First-principles data

[PET-MAD-S 1.6 (machine-learned potential)] tetragonal SnGeSeTe (P4/mmm): min. optical phonon freq. at Γ (imag. as negative) = -121.2 cm-1
[LAK] tetragonal Al2CuAg2Ir (P-4m2), at 16 GPa: theoretical band gap = 0.00 eV
[PBE0@PBE] SnSi7 (Cm): theoretical band gap = 1.32 eV
[r2SCAN meta-GGA] rhombohedral GaSc3O6 (R3): theoretical band gap = 4.80 eV
[GGA-PBEsol] orthorhombic Al2Ba3Si2 (Immm): density of states within about 0.2 eV of the Fermi energy = 0.525 states/eV per atom
[r2SCAN meta-GGA] rhombohedral MoW5NbTa (R3m), +1.6% biaxial strain in the (0001) plane, other dimensions held: energy relative to the unstrained structure = 15.41 meV atom⁻¹, direction-averaged in-plane stress σ_ip (positive for tension) = 9.428 GPa
[GGA-PBE] orthorhombic GaIn2P2As (Imm2), +1.5% biaxial strain in the (001) plane, other dimensions held: energy relative to the unstrained structure = 4.446 meV atom⁻¹, direction-averaged in-plane stress σ_ip (positive for tension) = 1.851 GPa
[HSE06@PBE] tetragonal Pb2SeTe (P4mm), +1% uniaxial strain along [001]: theoretical lowest direct bandgap = 0.822 eV; vs experiment: unstrained PbSe0.5Te0.5 (alloy, Fm-3m): band gap = 0.3 eV (300 K, optical gap)